Crystal; Symmetry; System; experiment; Method; Volume [Å³ per atom]
POF; No. 4; +2.4% uniaxial strain along [001]; -; LDA; 14.4
Hf4ZrBN4; No. 87; -; -; revTPSS; 12.0
V2MoO8; No. 5; -; V2MoO8 (Cmm2): volume 13.18 Å³/atom (diffraction); MACE-MPA-0 (machine-learned potential); 14.2
Bi2CN2O2; No. 164; -; -; WC; 15.5
C30H20OS; No. 2; -; volume 10.65 Å³/atom (298 K, diffraction); rVV10; 10.0
PdPt4; C2/m; at 8 GPa; -; vdW-DF-cx; 14.6
SrMg3PbN4; No. 8; -; -; PET-OMat-S (machine-learned potential); 15.1
Mn5Os; No. 38; -; -; HSE06; 10.9
Zr6CN4O; No. 5; -1.5% biaxial strain in the (001) plane; -; r2SCAN; 12.0
TiRh3B; No. 221; -; -; r2SCAN; 13.2
MoNi9As2; No. 123; +2.4% biaxial strain in the (110) plane; -; PBEsol; 11.6
Zr5NbSi4; No. 83; -; -; PBEsol; 17.8
RhAu3Cu4; No. 139; -; -; MACE-MPA-0 (machine-learned potential); 14.6
Ba2CoOsO6; No. 123; P4/mmm order with 67% unlike pairs; -; PBEsol; 12.5
Ga2AsSb; R3m; -; -; MACE-MPA-0 (machine-learned potential); 26.8
Au3Cu2; No. 164; +1.2% uniaxial strain along [11-20]; -; BEEF-vdW; 17.6